DFT results

| crystal | symmetry | experimental value | functional | remark | calculated bandgap [eV] |
|---|---|---|---|---|---|
| HfCaLi₂F₈ | No. 82 | - | r2SCAN meta-GGA | - | 7.8 |
| ordered Ga₀.₂₅Al₀.₇₅N | No. 6 | Ga0.25Al0.75N (alloy, P63mc): band gap 5.2 eV (film, doped, 295 K, photoluminescence) | DD-r2SCANH with spin-orbit coupling | - | 5.8 |
| Ge₄(CO₃)Br₆·H₂O | No. 11 | - | HSE06 hybrid DFT | - | 3.5 |
| Si(CN2)2 | Pn-3m | - | r2SCAN+rVV10 | - | 4.8 |
| BaSnSi3O9 | P-6c2 | - | HSE06 hybrid DFT | - | 5.8 |
| Al₃YN₄ | No. 8 | - | DD-RSH-CAM with spin-orbit coupling | - | 4.2 |
| Sn₂Ir₂Sr₃ | No. 57 | - | r2SCAN meta-GGA | - | 0.0 |
| strontium iodide (SrI₂) | No. 61 | - | r2SCAN meta-GGA | - | 4.5 |
| Zn₂Sr₃Sb₄ | No. 12 | - | r2SCAN+rVV10 | - | 0.0 |
| PdZn₁₅O₁₂S₄ | No. 1 | - | HSE06 hybrid DFT | - | 1.7 |
| Al₅AgSc | No. 123 | - | r2SCAN meta-GGA | - | 0.0 |
| LuPrSe₃ | No. 62 | LuPrSe3 (Cmcm): band gap 1.56 eV (powder, diffuse reflectance) | HSE06 hybrid DFT | 4f levels left out | 2.6 |
| CuLaBaTe₃ | No. 63 | - | HSE06 hybrid DFT | - | 1.4 |
| antiperovskite TlCa₃N | - | - | r2SCANh | - | 0.0 |
| RuSn₃Cd₄Cu₈Te₈Se₈ | No. 44 | - | HSE06 hybrid DFT | - | 0.7 |
| ScAgSe₂ | No. 160 | - | HSE06 hybrid DFT | - | 1.7 |